First-principles data

formula; space group; case; functional; remark; result; measured
Ta2CO; #123; -; DFT-r2SCAN; -; wavenumber of the lowest-lying optical phonon at the Brillouin zone centre (negative if imaginary) -190.6 cm-1; -
Gd-Ir-Ga compound GdIr2Ga2; #139; -; DFT-PBEsol; -; "density of states within about 0.2 eV of the Fermi energy 0.529 states/eV per atom; electron spin polarization in an energy window around E_F -13.09 %; Voigt–Reuss–Hill shear modulus 54.07 GPa; isotropic Young's modulus in the Voigt–Reuss–Hill (VRH) scheme 144.5 GPa; elastic constant C11 202.0 GPa; elastic constant C12 116.2 GPa"; -
Al2NaS3I; #8; -1.5% biaxial strain in the (001) plane; mBEEF; doubtful: the cell may not be fully relaxed; calculated bandgap 3.27 eV; -
HfNbMo2; P4/mmm; -; DFT-r2SCAN; -; volume 17.4 A^3/atom; -
ZrVAu; P4/nmm; at 2.5 GPa; WC; -; density of states within about 0.2 eV of the Fermi energy 1.057 states/eV per atom; -
InScRbCsO4; #10; -; DFT-r2SCAN; -; volume 15.9 A^3/atom; -
InPS3; #71; -; vdW-DF3-opt1; -; heat of formation -0.36 eV/atom; -
GaCdAsSe; #160; on the lattice of CdInAsSe; DFT-r2SCAN; -; "mean nearest-neighbour distance 2.590 angstrom; mean Ga-site bond distance (CN = 4) 2.587 angstrom"; -
HfZr2N3; P-6m2; -; DFT-r2SCAN; -; volume 11.9 A^3/atom; -
Rh-Ni compound Rh4Ni; #87; -; DFT-HSE06; -; "elastic constant C33 354.4 GPa; elastic constant C44 166.1 GPa; Poisson's ratio (Voigt–Reuss–Hill average) 0.330; polycrystalline longitudinal elastic wave velocity v_l 5.872 km/s; transverse acoustic velocity v_T in polycrystalline form 2.957 km/s; Debye temperature from elastic constants 420.4 K"; -
indium gallium aluminum arsenide (InGaAl3As5); #160; -; DFT-r2SCAN; -; "wavenumber of the lowest-lying optical phonon at the Brillouin zone centre (negative if imaginary) 41.79 cm-1; orientation-averaged phonon thermal conductivity at 300 K 24.72 W/m·K; κ_ph(300 K) perpendicular to the c axis 30.64 W/m·K; orientation-averaged phonon thermal conductivity at 300 K for isotopically pure material 24.86 W/m·K"; -
Ag4Zn2InGa; Cmmm; -; BEEF-vdW; -; volume 18.5 A^3/atom; -
calcium rhodium platinum boride (Ca2Rh3Pt2B4); #69; -; DFT-r2SCAN; -; bulk resistivity at room temperature 42.6 μΩ-cm; -
ZnC4H4Se4; #5; -; DFT-PBEsol; -; "Voigt–Reuss–Hill shear modulus 8.36 GPa; isotropic Young's modulus in the Voigt–Reuss–Hill (VRH) scheme 21.45 GPa; Poisson's ratio (Voigt–Reuss–Hill average) 0.282; polycrystalline longitudinal elastic wave velocity v_l 3.012 km/s; transverse acoustic velocity v_T in polycrystalline form 1.659 km/s"; -
Al5P3O3; #25; -; DFT-r2SCAN; -; volume 17.9 A^3/atom; -
SnSi2Ge2; #8; at 1 GPa; DFT-HSE06; -; wavenumber of the lowest-lying optical phonon at the Brillouin zone centre (negative if imaginary) 62.47 cm-1; -
Ti-Co-Ni compound TiCo2Ni; #123; -; EAM (force field); without LO-TO splitting; highest-frequency Γ mode without LO–TO splitting 332 cm-1; -
Al2Ga2P3Sb; #38; on the lattice of Ga2Al2As3Sb; DFT-r2SCAN; -; "mean nearest-neighbour distance 2.466 angstrom; mean P-site bond distance (CN = 4) 2.474 angstrom"; -
CsBeP; P63/mmc; -; PET-OMAD-S (machine-learned potential); -; "wavenumber of the lowest-lying optical phonon at the Brillouin zone centre (negative if imaginary) 48.00 cm-1; orientation-averaged phonon thermal conductivity at 300 K 17.32 W/m·K; κ_ph(300 K) perpendicular to the c axis 22.92 W/m·K; lattice thermal conductivity κ_L along c at 300 K 6.125 W/m·K; orientation-averaged phonon thermal conductivity at 300 K for isotopically pure material 17.32 W/m·K"; -
Nb3Mo2Pd; P4/mmm; -; DFT-r2SCAN; -; "density of states within about 0.2 eV of the Fermi energy 0.857 states/eV per atom; Drude ħω_p (rms average over x, y and z) 4.307 eV; bare in-plane plasma frequency ω_p,ab 4.199 eV; bare c-axis plasma frequency ω_p,c 4.515 eV; orientationally averaged ρλ figure of merit 11.64 10⁻¹⁶ Ω m²; ρλ figure of merit for basal-plane transport 11.68 10⁻¹⁶ Ω m²"; -
In3CuP2S2; #115; -; DFT-r2SCAN; without LO-TO splitting; highest-frequency Γ mode without LO–TO splitting 342 cm-1; -
Pb2GeSeTe2; #44; -; DFT-r2SCAN; doubtful; directional harmonic mean hole mass ⟨1/m_h*⟩⁻¹ 0.172 m₀; -
AgTlTe; Pnma; -0.8% biaxial strain in the (001) plane; PBE0; -; calculated bandgap 1.64 eV; -
Mg-Sc-Cu-Ag compound MgScCu2Ag2; #44; -; DFT (LDA); doubtful: it includes the strain energy of another functional's geometry; heat of formation -0.16 eV/atom; -
Mn2N (dimanganese nitride); #194; at 4 GPa; DFT-PBEsol; -; density of states within about 0.2 eV of the Fermi energy 0.841 states/eV per atom; -
Ca-Ag-Ga compound CaAg3Ga2; #65; -; optB88-vdW; -; volume 20.0 A^3/atom; -
Ba2GeTe4; P21/m; -; SCAN+rVV10; -; heat of formation -1.17 eV/atom; -
gold strontium arsenide (Au4SrAs2); #166; -; DFT-r2SCAN; -; "crystal density 11.53 g/cm3; mean nearest-neighbour distance 2.708 angstrom; unit cell dimension a 4.552 angstrom; c-axis length 24.70 angstrom; average distance from the Au site to the atoms in its nearest-neighbour shell 2.908 angstrom"; -
iron aluminum germanide (Fe3Al2Ge); #164; -; DFT-r2SCAN; doubtful; heat of formation -0.04 eV/atom; -
K5CuSb2; R-3m; -; GW (G₀W₀@PBE); -; calculated bandgap 1.49 eV; -
BaCa5Sr2Ta4O18; P-6; -; DFT-PBEsol; doubtful; directional harmonic mean hole mass ⟨1/m_h*⟩⁻¹ 3.484 m₀; -
PtS (platinum(II) sulfide); #84; +0.75% biaxial strain in the (001) plane; DFT (LDA); -; volume 16.7 A^3/atom; unstrained PtS (P42/mmc): volume = 18.36 Å³/atom (diffraction)